DFT results

According to DFT (r2SCAN), PtNiGe2 [P2_1/m, No. 11] has a volume of 14.6 Å³/atom.
According to PET-OMat-S (machine-learned potential), Au4NbMg3 [P4/mmm, No. 123] has a volume of 17.9 Å³/atom.
According to PET-MAD-S 1.6 (machine-learned potential), Cu3AlGa2Te6 [Cm] (Cm order with 33% unlike pairs) has a volume of 27.7 Å³/atom.
At the DFT-LDA level, α-carbon monoxide [P2_13, No. 198] shows a volume of 14.7 Å³/atom.
According to DFT (r2SCAN), Hg2Mg2S3Te [Pmmm, No. 47] has a volume of 21.8 Å³/atom.
According to EAM (force field), CuNi4Pt3 [I4/mmm, No. 139] (5 GPa) has a volume of 11.8 Å³/atom.
According to HSEsol, Ni3Fe4Mn [Pmm2, No. 25] (remark: doubtful: the cell isn't fully relaxed) has a volume of 11.9 Å³/atom.
According to hybrid DFT (HSE06), ZrBi2CaO6 [R3, No. 146] has a volume of 15.3 Å³/atom.
According to DFT (r2SCAN), silver niobate [C2/m, No. 12] has a volume of 14.2 Å³/atom. Measurements on AgNbO3 (Pbcm) find a volume of 12.15 Å³/atom (292 K, diffraction).
According to PET-OMat-S (machine-learned potential), V4MnMo3 [P4/mmm] (P4/mmm order with 33% unlike pairs) has a volume of 13.9 Å³/atom.
At the DFT (PBEsol) level, AlWTiC [P-6m2, No. 187] ([1-100] axis strained uniaxially by +0.5%) shows a volume of 13.2 Å³/atom.
At the SevenNet-0 (machine-learned potential) level, Gd2AgZn [P4/mmm] (-2% biaxial strain in the (001) plane) shows a volume of 23.8 Å³/atom.
According to DFT (r2SCAN), BiInCsH [P3m1, No. 156] (under biaxial strain of +2% in the (0001) plane) has a volume of 34.4 Å³/atom.
At the SevenNet-0 (machine-learned potential) level, Fe4RuTi5 [P4/mmm, No. 123] shows a volume of 13.2 Å³/atom.
According to PET-OMat-S+D3(BJ) (machine-learned potential), PbLa2I2 [R-3m, No. 166] has a volume of 39.4 Å³/atom.
At the MACE-MPA-0+D3(BJ) (machine-learned potential) level, Ti2Sn2S5Se3 [P3m1] (at 2 GPa) shows a volume of 20.6 Å³/atom.